{"formula": "PdNi3Si4", "sg": "P21/m", "case": "(010) surface, 3.4 Å film", "xc": "DFT (PBE)", "computed band gap [eV]": 0.0}
{"formula": "SnGeSSe3", "case": "sheet", "xc": "DFT (PBEsol)", "computed band gap [eV]": 0.3}
{"formula": "cotunnite (plumbous chloride)", "case": "(010) surface, 6.7 Å film", "expt.": "PbCl2 (Pnma): band gap = 4.86 eV (probably a direct gap, at an unstated temperature, from optical spectra, on microcrystals embedded in NaCl)", "xc": "WC", "computed band gap [eV]": 2.7}
{"formula": "Sn2S3Se", "sg": "Cm", "case": "sheet, 2 layers", "xc": "r2SCAN+rVV10", "computed band gap [eV]": 1.3}
{"formula": "HfZrTi2O8", "sg": "P2", "xc": "PW91", "computed band gap [eV]": 3.1}
{"formula": "Pb (elemental lead)", "case": "(0001)-cut slab, about 15 Å thick, with Cd for the outermost Pb", "xc": "DFT (PBE)", "computed band gap [eV]": 0.0}
{"formula": "GaN (gallium mononitride)", "case": "two-dimensional structure", "xc": "HSE06 hybrid DFT", "computed band gap [eV]": 3.4}
{"formula": "C1 O4 Si1", "case": "(010)-cut slab, about 8 Å thick (on the ordered crystal's own axes), with Te for the outermost O", "xc": "HSE06 hybrid DFT", "computed band gap [eV]": 2.6}
{"formula": "cubic perovskite rubidium calcium trichloride", "xc": "HSE06@PBE", "computed band gap [eV]": 6.5}
{"formula": "Pb1 Pt1 Th1", "sg": "P6̄2m, no. 189", "xc": "r2SCAN meta-GGA", "computed band gap [eV]": 0.0}
{"formula": "Mg1 O2 Zn1", "sg": "P3m1, no. 156", "case": "(112̄0) surface, 9.8 Å film", "expt.": "Mg0.5Zn0.5O (alloy): band gap = 4.5 eV (film, metastable solid solution)", "xc": "HSE06@PBE", "computed band gap [eV]": 3.9}
{"formula": "H6 Mg1 Sr2", "sg": "P3̄m1, no. 164", "case": "(101̄0) surface, 9.4 Å film", "xc": "DFT (PBEsol)", "computed band gap [eV]": 1.5}
{"formula": "As2Se3", "sg": "C2/m", "expt.": "As2Se3 (P21/c): band gap = 1.99 eV (an indirect gap, at 10 K, by electroabsorption, on a single crystal)", "xc": "HSE03", "computed band gap [eV]": 0.8}
{"formula": "Bi1 Mg3", "sg": "Pm3̄m, no. 221", "case": "(111) surface, 7.9 Å film", "xc": "DFT (PBEsol)", "computed band gap [eV]": 0.0}
{"formula": "HfO₂ (hafnium(IV) oxide)", "sg": "Pca2₁, no. 29", "case": "(100) surface, 7.8 Å film", "expt.": "bulk HfO2 (phase not stated): band gap = 5.65 eV (indirect)", "xc": "rSCAN", "computed band gap [eV]": 4.6}
{"formula": "Ag1 F4 Li1", "sg": "P2₁/c, no. 14", "case": "(001) surface, 8.1 Å film", "xc": "HSE06@PBE", "computed band gap [eV]": 3.3}